- Pt7Pd2 [P-62m]: WC theoretical band gap E_g 0.0 eV
- PtNi7 [P-6m2], +0.5% strain applied along the [11-20] axis: HSE (remark: doubtful: the cell isn't fully relaxed) theoretical band gap E_g 0.0 eV
- half-Heusler TiPtGe [F-43m], -0.75% strain applied along the [110] axis: HSE theoretical band gap E_g 1.6 eV
- BaCu2Bi4 [Cmmm], ε_biax = +1.6% in the (010) plane: rev-vdW-DF2 theoretical band gap E_g 0.0 eV
- PtSn2Nb2S10 [P-3m1], at 2 GPa: HSE06+D3(BJ) theoretical band gap E_g 0.0 eV
- ordered In0.5Al0.5P [P-4m2], +2% strain applied along the [001] axis: GGA-PBEsol theoretical band gap E_g 1.4 eV; vs experiment: In0.5Al0.5P (zincblende random alloy, F-43m): smallest direct gap 2.6 eV (film, low-temperature optical absorption)
- In3GaAl3As7 [R3m]: HSE theoretical band gap E_g 1.1 eV
- Cu2MnSiSSe3 [Cm], on the lattice of Cu2CdSiSSe3: PBE0 theoretical band gap E_g 2.5 eV
- Sc4Sb2PTe [P4/mmm]: HSE theoretical band gap E_g 0.0 eV
- ErAlH6 [R-3m]: HSEsol theoretical band gap E_g 2.8 eV
- Ge3Si2C [P3m1], +1.5% shear strain between [11-20] and [0001]: HSE theoretical band gap E_g 0.0 eV
- SnGe5 [P21/m]: r²SCAN theoretical band gap E_g 0.0 eV